Simulation summary

formula, symmetry, system, method, remark, result, observed
W2Zr2C3, R3m, "boron incorporated on the carbon sublattice (site 2 of 3), 1 out of 12", DFT (PBEsol), -, ΔE_sub 0.1 eV, -
Sb2OTe2, C2/m, "two-dimensional (2D) nanosheet, 2L", HSEsol, -, computed band gap 0.8 eV, -
BaSi2, -, "(11-20) film, about 10 Å thick, with Sc for the outermost Ba", WC, -, "near-Fermi-level density of states (DOS, window half-width ≈ 0.2 eV) 0.498 states/eV per atom", -
PdPtTe4, P21/c, "neutral tellurium-on-platinum antisite, supercell size: 24 atoms, reference: pure elements", rev-vdW-DF2, doubtful, formation energy E_f 2.7 eV, -
Li2H2SeO5, P21, -, DFT (PBEsol), -, "lattice constant a 5.630 Å; cell length b 4.943 Å; c-axis lattice parameter 8.449 Å; ∠(a, c) of the conventional cell 106.9 deg", "a = 5.586, b = 5.009, c = 8.435 Å (single crystal, 100 K, single-crystal X-ray diffraction, on the paper's own axes)"
TiGeSi, C2/c, "(001) surface, 4.3 Å film", DFT (PBEsol), -, work function Φ 4.0 eV, -
In2AlAs3, Imm2, "(010) surface, 12.6 Å film", DFT (PBEsol), -, surface energy per unit area 0.6 J/m^2, -
2H-MoTe2, -, "two-dimensional (2D) nanosheet, 1L", HSE06@PBE, -, electron affinity 3.3 eV, "MoTe2 (P63/mmc): electron affinity 4.14 eV (film, 5.6 nm, UPS valence edge combined with the Tauc gap)"
A15 Nb3Ge, Pm-3n, "bismuth incorporated on the germanium sublattice, with 12.5% bismuth", DFT (r2SCAN), doubtful, "near-Fermi-level density of states (DOS, window half-width ≈ 0.4 eV) 0.909 states/eV per atom", -
NbCoO4(1 1 0), C2/m, 3.6 Å thick layer, DFT (PBEsol), -, electron affinity 5.5 eV, -
ordered Si0.5Sn0.5, R-3m, -, r²SCAN+rVV10, doubtful, "near-Fermi-level density of states (DOS, window half-width ≈ 0.4 eV) 0.192 states/eV per atom", -
InCu2LaO4, C2/m, -, DFT (PBE), -, shortest nearest-neighbor distance 1.821 Å, -
Co3Mn, P4/mmm, -, MEAM (force field), -, bulk elastic modulus 187 GPa, -
ordered MoS1.25Se0.75, P3m1, -, PBE+D3(BJ), -, computed largest energy gap near the Fermi level 0.495 eV; computed energy gap between occupied and unoccupied states 0.495 eV, -
TaLiO3(0 1 0), Cmcm, 11.3 Å thick layer, DFT (PBE), -, surface energy per unit area 3.0 J/m^2, -
HfNbN2, P-3m1, "(11-20) surface, 6.0 Å film", DFT (LDA), -, surface energy per unit area 3.0 J/m^2, -
Zn5CdS3Se3, Cm, -, PET-OMAD-S (machine-learned potential), -, cell volume per atom 22 A^3/atom, -
rock-salt InN(0 0 1), Fm-3m, 7.0 Å thick layer, DFT (PBEsol), -, surface energy per unit area 0.9 J/m^2, -
Ag4SO, P-43m, -, DFT (PBE), -, cell volume per atom 22 A^3/atom, -
Si4O7N, P1, middle pair, DFT (PBE), -, total spin magnetic moment of the cell 2 Bohr magnetons; maximum spin magnetic moment on a single atom 0.519 Bohr magnetons; pair interaction energy E_int (negative values indicate attraction) -0.034 eV, -
AlGa2P2As(0 1 0), Cm, 7.8 Å thick layer, DFT (PBE), -, computed band gap 1.2 eV, -
SrAuSi3, I4mm, "Cd substituting for Au, under +0.75% of biaxial strain in the (001) plane (on the ordered crystal's own axes), 1 in 9", optB86b-vdW, -, "near-Fermi-level density of states (DOS, window half-width ≈ 0.4 eV) 0.249 states/eV per atom", -
ScAlO3, R3c, "(11-20) surface, 10.1 Å film", DFT (LDA), -, electron affinity 3.0 eV, -
C15 Al2Ca, Fd-3m, "germanium incorporated on the aluminum sublattice, 1 out of 16", DFT (r2SCAN), -, "lattice constant a 7.971 Å; ⟨d_NN⟩ (dopant site, 6-fold coordination) 2.857 Å; atomic volume change ΔΩ/Ω_0 -0.563 %", -